{"formula": "GaAlSe3", "sg": "Cc", "xc": "r²SCAN", "mean first-shell distance at the Se site [Å]": 2.419}
{"formula": "Pd₃Si₂", "sg": "R3̄m, #166", "case": "under biaxial strain of +1.2% in the (0001) plane", "xc": "MACE-MPA-0 (machine-learned potential)", "remark": "without LO-TO splitting", "highest-frequency Γ mode without LO–TO splitting [1/cm]": 318}
{"formula": "ramsdellite TiO2", "sg": "Pnma", "case": "on the lattice of ZrO2", "xc": "HSE06+BSE", "E_b (lowest direct exciton) [eV]": 0.529, "lowest bright exciton energy [eV]": 3.998, "refractive index at λ = 589 nm from the Bethe–Salpeter equation": 2.588, "experiment": "unstrained TiO2 (phase not stated): refractive index = 2.58; unstrained TiO2 (rutile, P42/mnm): exciton binding energy = 4 meV (1.6 K, approximate, 1s exciton peak below main edge, wavelength-modulated optical absorption)"}
{"formula": "vanadium digermanide", "sg": "P6₂22, #180", "xc": "r2SCAN-L", "theoretical band-gap energy [eV]": 0.00}
{"formula": "ScPd4Au", "sg": "F-43m", "xc": "LDA", "V/N [Å^3/atom]": 15.8}
{"formula": "titanium aluminum carbide 312 MAX phase", "xc": "PBEsol+DMFT", "highest long-lived on-site d-electron moment in the paramagnetic (PM) phase [μ_B]": 0.083, "largest instantaneous d-shell magnetic moment [μ_B]": 1.532, "quasi-particle mass in units of the bare band mass": 1.089}
{"formula": "RhIr", "sg": "P-3m1", "xc": "LDA", "V/N [Å^3/atom]": 13.6}
{"formula": "ilmenite-type magnesium metagermanate", "xc": "PBEsol", "theoretical band-gap energy [eV]": 3.92, "experiment": "MgGeO3 (Pbca): optical gap = 5.68 eV (polycrystal, 295 K, diffuse reflectance)"}
{"formula": "In₂Ni₂Sb", "sg": "P3̄m1, #164", "xc": "HSE06", "V/N [Å^3/atom]": 17.9}
{"formula": "ZrWS₂Se₂", "sg": "P3m1, #156", "case": "(0001) in-plane biaxial strain of +1.6%, no out-of-plane cell relaxation", "xc": "HSE06", "near-Fermi-level density of states (DOS, window half-width ≈ 0.2 eV) [states/eV per atom]": 0.217}
{"formula": "IrRuHfSi₂", "sg": "I4̄m2, #119", "xc": "r²SCAN", "formation enthalpy [eV/atom]": -0.87}
{"formula": "W₄TiSc", "sg": "F4̄3m, #216", "xc": "PBEsol", "remark": "without LO-TO splitting", "highest-frequency Γ mode without LO–TO splitting [1/cm]": 278}